Computed values

r2SCAN gives CsV4C4 (space group Cmmm) a volume of 15.1 Å3/atom.

r2SCAN gives Fe3CoRh4 (space group P4/mmm) a volume of 13.3 Å3/atom.

r2SCAN predicts that Zn2Ti3Nb2N4 (space group R-3m) has a volume of 11.7 Å3/atom.

r2SCAN predicts that Mo₃La₂S₁₂ (space group P4̄2₁m) has a volume of 32.5 Å3/atom.

r2SCAN predicts that W₂TaScC₄ (space group Pnnm) has a volume of 10.8 Å3/atom.

r²SCAN+rVV10 gives Ga₁₂La₅SrBa₂ (space group Pmm2) a volume of 27.0 Å3/atom.

r2SCAN predicts that CuTa2O6 (space group Immm) has a volume of 11.8 Å3/atom.

PBEsol gives α-zirconium monosilicide a volume of 17.3 Å3/atom. Experiment gives it a volume of 17.41 Å³/atom (diffraction).